crystal  space group  method  remark  total magnetic moment per atom [μ_B/atom]  experiment
BaY2CuO5  Pnma  r²SCAN+rVV10  in its own antiferromagnetic order  0.00  -
FeLa4Sb2S10  Pbcm, #57  BLYP  -  0.24  -
Al3Ni2Ce  P6/mmm, #191  optB88-vdW  -  0.00  -
layered perovskite distrontium ruthenate  -  vdW-DF-cx  -  0.05  -
barium nickel fluoride  Cmc2_1, #36  r2SCAN  in its own antiferromagnetic order  0.00  -
uranium diarsenide  P4/nmm, #129  RPBE  in its own antiferromagnetic order  0.00  -
rubidium iron molybdate  P-3m1, #164  PBEsol  in its own antiferromagnetic order  0.00  -
B2 IrY  -  PBEsol  -  0.00  -
CeTl2P2S7  P2_1/c, #14  vdW-DF-cx  -  0.08  -
Cs2AgF4  Cmce  revTPSS  -  0.14  saturation moment per atom = 0.1143 μB (K2NiF4-type layered perovskite, powder, 5 K, field-magnetization scan)
CaMn2O4  Pbcm  BLYP  in its own antiferromagnetic order  0.00  -
Heusler GaTiNi2  -  HSE06+D3  -  0.17  -
olivine LFP  -  AM05  in its own antiferromagnetic order  0.00  saturation moment per atom = 0.6286 μB (orthorhombic olivine, single crystal, in a saturating field, 5 K, pulsed-field magnetization)
Cu2CeSi2  I4/mmm, #139  BEEF-vdW  in its own antiferromagnetic order  0.00  -
In3Gd  Pm-3m, #221  optB86b-vdW  in its own antiferromagnetic order  0.00  -
B2 CoHf  -  revPBE  -  0.47  -